Calculated properties

crystal  space group  case  lab value  method  remark  result
Li2SbNbO6  R3  -  -  GGA-PBEsol  doubtful  hole mass (harmonic mean over directions) 2.078 m_e
AlB2N3  Cm  -1% uniaxial strain along [001]  -  GGA-PBE  -  energy relative to the unstrained cell 0.538 meV/atom; uniaxial stress, positive in tension -1.848 GPa
NbTa2C3  C2/m  -  -  SevenNet-l3i5 (machine-learned potential)  -  bulk modulus 315 GPa
Ta2As3  C2/m  -  -  rSCAN  doubtful: the average over energy may be far from the value at the Fermi level itself, and can even change the other way  density of states within about 0.2 eV of the Fermi level 0.502 states/eV per atom
Na4LiBr5  I4/mmm  -  -  GGA-PBEsol  -  bulk modulus 23 GPa
TiS2  P-3m1  +1.2% biaxial strain in the (0001) plane  -  LDA  -  mean Fermi velocity 3.606 10⁵ m/s; energy relative to the unstrained cell 2.964 meV/atom; mean in-plane stress, positive in tension 2.243 GPa
Al5P2As3  R3m  -  -  GGA-PBE  without LO-TO splitting  highest zone-center phonon 441 cm⁻¹
SnHf3O8  Amm2  -  -  BLYP  -  calculated band gap 2.32 eV
ReWS2Se2  P-6m2  -  -  GGA-PBEsol  doubtful: it includes the strain energy of another functional's geometry  formation energy -0.46 eV per atom
Al4GaAs4P  R3m  -  -  MACE-MPA-0 (machine-learned potential)  -  volume 22.9 Å³ per atom
Pb2TiVO6  P4/mmm  -  -  SCAN  -  magnetic moment 0.10 μB per atom
SnMg2GeO6  R3  -  -  SevenNet-l3i5 (machine-learned potential)  without LO-TO splitting  highest zone-center phonon 637 cm⁻¹
FeNa3P2  Ibam  -  -  GGA-PBE  -  formation energy -0.35 eV per atom
In2O3  Pbcn  +6.75% shear strain between [010] and [100]  unstrained In2O3 (Ia-3): electron mass 0.3 m_e (crystalline)  BLYP  -  electron effective mass 0.12 electron masses
Cu2Rh  I4/mmm  -  -  PET-OMat-S (machine-learned potential)  -  formation energy 0.07 eV per atom
MnSe  P63/mmc  +1% uniaxial strain along [0001]  -  PET-OMat-S (machine-learned potential)  without LO-TO splitting  highest zone-center phonon 186 cm⁻¹
Nb5TaAs3P3  Cm  -  -  r²SCAN  -  lattice constant a 12.09 Å; lattice constant b 3.386 Å; lattice constant c 10.21 Å; density 7.978 g/cm³; mean distance to the nearest neighbour 2.561 Å; β of the conventional cell 106.4 °
La2Sc2FeRh  Pnma  -  -  GGA-PBE  -  largest spin moment on one atom 1.210 μB
SnCdO2  P4mm  at 4.5 GPa  -  rev-vdW-DF2  -  volume 15.4 Å³ per atom
GeSiO4  Cmmm  on the lattice of SnSiO4  -  GGA-PBEsol  without LO-TO splitting  highest zone-center phonon 710 cm⁻¹
wurtzite MgO  P6_3mc  -1.6% uniaxial strain along [1-100]  -  MACE-MPA-0+D3(BJ) (machine-learned potential)  -  lowest optical phonon at the zone centre (negative if imaginary) 173.2 cm⁻¹
WTiSi2  Pmm2  +2% biaxial strain in the (001) plane  -  r²SCAN  -  lattice constant a 3.128 Å; lattice constant b 4.092 Å; lattice constant c 4.635 Å; density 8.058 g/cm³; mean distance to the nearest neighbour 2.630 Å; shortest distance from Ti to its first shell of neighbours 2.650 Å
wolframite-type ScTaO4  P2/c  -3% biaxial strain in the (001) plane  -  PET-MAD-S 1.6+D3(BJ) (machine-learned potential)  -  volume 11.1 Å³ per atom
ThO2  Fm-3m  +2% biaxial strain in the (001) plane  unstrained ThO2 (fluorite (cubic), Fm-3m): band gap 5.4 eV (single crystal, spectroscopic ellipsometry)  r2SCANh+SOC  -  calculated smallest direct gap 5.759 eV